First-principles data

Crystal; Symmetry; Case; measured; Theory; Calculated minimum direct band gap [eV]
InGaS2; P-6m2; at 2 GPa; -; PBE+D3(BJ); 1.058
PbGe4STe4; R3m; -; -; HSE06 hybrid DFT; 1.249
ZnSe; F-43m; lattice fixed to that of ZnS; unstrained ZnSe (wurtzite, P63mc): band gap 2.8 eV (0 K, direct); HSE06@PBE; 3.153
ThO2; Fm-3m; -; band gap 5.4 eV (fluorite (cubic), single crystal, spectroscopic ellipsometry); r2SCAN+D3(BJ)-ATM; 5.003